Computed values

Crystal & Symmetry & Case & Method & Remark & Result & experiment \\
\hline
C2H6Zn & P21/c & at 4 GPa & r2SCAN+D4 & doubtful & harmonic mean of the directional hole effective masses 1.561 m₀ & - \\
IrAlF6 & R-3 & - & GGA-PBEsol & doubtful & harmonic mean of the directional hole effective masses 8.819 m₀ & - \\
CdHgS2 & Pna21 & +1.5% biaxial strain in the (001) plane & GGA-PBEsol & doubtful: the gap is so narrow that the bands may be inverted & harmonic mean of the directional hole effective masses 0.116 m₀ & - \\
RbNiO6I & P312 & at 3 GPa & PBEsol+U & doubtful & harmonic mean of the directional hole effective masses 4.137 m₀ & - \\
Mg3N2 & P-3m1 & - & mBJ & - & harmonic mean of the directional hole effective masses 0.614 m₀ & - \\
PbFCl & - & sheet & r2SCAN meta-GGA & - & harmonic mean of the directional hole effective masses 0.948 m₀; average in-plane Young's modulus of the sheet 53.53 N/m & - \\
3R-InAgO2 & - & - & r2SCAN meta-GGA & doubtful & harmonic mean of the directional hole effective masses 1.196 m₀ & - \\
WSe2 & P-6m2 & at 2 GPa & GFN1-xTB (tight binding) & doubtful & harmonic mean of the directional hole effective masses 1.553 m₀ & WSe2 (2H (Bernal-stacked) bilayer, P63/mmc): hole mass = 0.38 m_e (few layers, 2 layers, scanning SET compressibility) \\